perovskite samarium scandium oxide / vdW-DF3-opt2 / cell volume per atom: 12.6 Å^3/atom [measured: volume = 12.70 Å³/atom (diffraction)]
Y5Sn3 (P63/mcm) / hybrid DFT (HSE06) / cell volume per atom: 28.5 Å^3/atom [measured: volume = 28.03 Å³/atom (diffraction)]
La3Ni (Pnma) / B3LYP / net magnetization: 0.00 μ_B/atom
B1 table salt / BLYP / elastic modulus C33: 41.4 GPa / elastic modulus C44: 12.7 GPa / elastic modulus C66: 12.7 GPa [measured: C44 = 12.7 GPa (295 K), C66 = 12.8 GPa (single crystal)]
chalcopyrite cadmium silicon diphosphide / B3LYP / theoretical energy band gap: 2.67 eV [measured: band gap = 2.3 eV (chalcopyrite)]
monoclinic germanium monophosphide / BEEF-vdW / lattice parameter a: 16.841 Å / unit-cell edge length b: 3.675 Å / lattice parameter c: 9.825 Å / lattice angle β: 107.76 ° [measured: a = 15.14, b = 3.638, c = 9.19 Å (on the paper's own axes)]
cubic silicon hexaboride / hybrid DFT (HSE06) / theoretical minimum vertical gap between the valence and conduction bands: 1.07 eV [measured: SiB6 (Pnnm): band gap = 0.5 eV (approximate)]
L21 Co2FeGe / r2SCAN+rVV10 / cohesive energy: 4.97 eV/atom
wolframite indium orthotantalate / DFT (LDA) / cell volume per atom: 11.8 Å^3/atom [measured: volume = 11.98 Å³/atom (diffraction)]
BaLa2In2S7 (Pbam), on the r2SCAN structure / an optimally tuned hybrid with spin-orbit coupling / theoretical energy band gap: 2.65 eV
chalcopyrite CuGaSe2 (I-42d) / RPBE / elastic modulus C33: 75.8 GPa / elastic modulus C44: 37.0 GPa / elastic modulus C66: 37.1 GPa
A15 V3Ge (Pm-3n) / PBE+D3 / formation enthalpy: -0.38 eV/atom [measured: formation enthalpy = -141.2 kJ/mol (cubic, 298 K)]
rutile-type zinc difluoride / r2SCANh (remark: without LO-TO splitting) / highest phonon wavenumber at q = 0 (without LO–TO splitting): 528 cm-1 [measured: highest zone-centre phonon = 522 cm⁻¹ (rutile, single crystal, B2g, Raman)]
CsH2PO4 (P21/m) / hybrid DFT (HSE06) / theoretical minimum vertical gap between the valence and conduction bands: 7.01 eV
Ru2MnGe (Fm-3m) / BLYP / formation enthalpy: -0.13 eV/atom
Sn4As3 (R-3m) / r2SCAN+rVV10 (remark: without LO-TO splitting) / highest phonon wavenumber at q = 0 (without LO–TO splitting): 172 cm-1 [measured: Sn4As3 (R3m): highest zone-centre phonon = 178 cm⁻¹ (single crystal, polarized Raman)]
antimony sulfide bromide (Pnma), on the r2SCAN+rVV10 structure / G0W0@r2SCAN / theoretical minimum vertical gap between the valence and conduction bands: 2.82 eV [measured: optical gap = 2.2 eV (approximate, light absorption)]
silver metaantimonate (Fd-3m) / DFT (r2SCAN) / cell volume per atom: 13.5 Å^3/atom [measured: volume = 13.44 Å³/atom (298 K, diffraction)]
half-Heusler TiPtSn (F-43m) / PET-OMat (a learned potential that was trained on PBE), at its own relaxed structure and not DFT's / formation enthalpy: -0.84 eV/atom
C49 zirconium disilicide / r2SCANh / compression modulus: 134 GPa
GdAgGe (P-62m) / rVV10 / net magnetization: 2.34 μ_B/atom
ilmenite NiTiO3 (R-3) / AM05 (remark: without LO-TO splitting) / highest phonon wavenumber at q = 0 (without LO–TO splitting): 647 cm-1 [measured: highest zone-centre phonon = 705 cm⁻¹ (powder, Raman spectroscopy)]
TiB (Pnma) / DFT-PBE / formation enthalpy: -0.84 eV/atom [measured: formation enthalpy = -160.25 kJ/mol, or -0.83044 eV/atom (298 K)]
Cs2HgSe2 (Pbam) / r2SCAN+D4 / formation enthalpy: -1.03 eV/atom